Calculated properties

## MgZnSnO4 (Imma, no. 74)
DFT-PBEsol results
remark: without LO-TO splitting
highest Γ-point phonon frequency: 687 cm⁻¹

## HfGeN2 (P4/mmm, no. 123)
DFT-PBE results
remark: without LO-TO splitting
highest Γ-point phonon frequency: 412 cm⁻¹

## Pt2Co3Ni3 (P4mm, no. 99)
SevenNet-l3i5 (machine-learned potential) results
remark: without LO-TO splitting
highest Γ-point phonon frequency: 270 cm⁻¹

## B2 CoFe (Pm-3m, no. 221), 3 GPa
DFT (LDA) results
remark: without LO-TO splitting
highest Γ-point phonon frequency: 242 cm⁻¹

## antiferrodistortive SrTiO3, (001)-plane biaxial strain: +1.5%
PET-OMat-S (machine-learned potential) results
remark: without LO-TO splitting
highest Γ-point phonon frequency: 782 cm⁻¹
lab value: unstrained SrTiO3 (cubic perovskite, Pm-3m): highest zone-centre phonon 546 cm⁻¹ (earlier experimental reports)

## tetragonal LLTO (LaLiTi2O6)
DFT-PBE results
remark: without LO-TO splitting
highest Γ-point phonon frequency: 771 cm⁻¹

## MoCu2Al (F-43m)
EAM (force field) results
remark: without LO-TO splitting
highest Γ-point phonon frequency: 252 cm⁻¹

## L12 Pt3Ag (Pm-3m, no. 221)
PET-OMAD-S (machine-learned potential) results
remark: without LO-TO splitting
highest Γ-point phonon frequency: 203 cm⁻¹